[r²SCAN] Cd₂Zn₄S₃Te₃ in P3m1 (remark: doubtful): c-axis lattice thermal conductivity at room temperature = 1.897 W/m·K
[r²SCAN] SrAl2TiO6 in R-3 (remark: doubtful): c-axis lattice thermal conductivity at room temperature = 4.874 W/m·K
[rVV10] 1T-SnSe₂ in P3̄m1 (remark: doubtful): c-axis lattice thermal conductivity at room temperature = 1.044 W/m·K [observed: thermal conductivity 0.9 W/(m K) (single crystal, along c, 300 K, laser flash)]
[r²SCAN] ordered Cd₀.₅Zn₀.₅Se in P6₃mc (remark: doubtful): c-axis lattice thermal conductivity at room temperature = 4.819 W/m·K
[rev-vdW-DF2] 2H-MoTe₂ in P6₃/mmc, uniaxial [112̄0] strain of +2% (remark: doubtful: two programs disagree under rev-vdW-DF2): c-axis lattice thermal conductivity at room temperature = 2.256 W/m·K [observed: unstrained MoTe2 (P63/mmc): thermal conductivity 2.5 W/(m K) (single crystal, along c, 300 K, TDTR)]
[r2SCAN+rVV10] h-BN, pressure: 2 GPa (remark: doubtful): c-axis lattice thermal conductivity at room temperature = 12.72 W/m·K [observed: BN (hexagonal (α-BN), P63/mmc) at ambient pressure: thermal conductivity 2.9 W/(m K) (along c)]
[PBEsol] In₂GaAl₂Sb₅ in R3m (remark: doubtful: two programs disagree under PBEsol): c-axis lattice thermal conductivity at room temperature = 7.679 W/m·K
[r²SCAN] GeSi₅ in I4̄m2, pressure: 1 GPa (remark: doubtful: two programs disagree under PBEsol): c-axis lattice thermal conductivity at room temperature = 58.68 W/m·K
[r²SCAN] ordered In₀.₂Ga₀.₈P in R3m (remark: doubtful): c-axis lattice thermal conductivity at room temperature = 28.82 W/m·K
[r²SCAN] Li₂Be₂PSb in P4mm (remark: doubtful): c-axis lattice thermal conductivity at room temperature = 2.348 W/m·K
[PBEsol] ScIn₅N₆ in P3m1 (remark: doubtful): c-axis lattice thermal conductivity at room temperature = 34.21 W/m·K
[r²SCAN] MgCdZn4S6 in P3m1 (remark: doubtful): c-axis lattice thermal conductivity at room temperature = 7.000 W/m·K
[r²SCAN] Mg4CdZnO6 in P-3m1, -2.4% uniaxial strain along [0001] (remark: doubtful: the k-mesh, or the interpolation on it, may be too coarse): c-axis lattice thermal conductivity at room temperature = 7.637 W/m·K
[PBEsol] Ba₃BPO₃ in P6₃/mmc (remark: doubtful: two programs disagree under PBEsol): c-axis lattice thermal conductivity at room temperature = 1.355 W/m·K, orientation-averaged phonon thermal conductivity at room temperature for isotopically pure material = 1.609 W/m·K
[PBEsol] AgGa₃As₂Se₂ in P4̄m2 (remark: doubtful): c-axis lattice thermal conductivity at room temperature = 1.508 W/m·K